Compound, Space group, Theory, Result, observed
CrB₂ (chromium diboride), "R3̄m, No. 166", SevenNet-0 (machine-learned potential), V/N 8.0 A^3/atom, CrB2 (P6/mmm): volume 7.82 Å³/atom (diffraction)
Al₃Pd₄La₂Si, "P4̄m2, No. 115", HISS, calculated E_gap 0.00 eV, -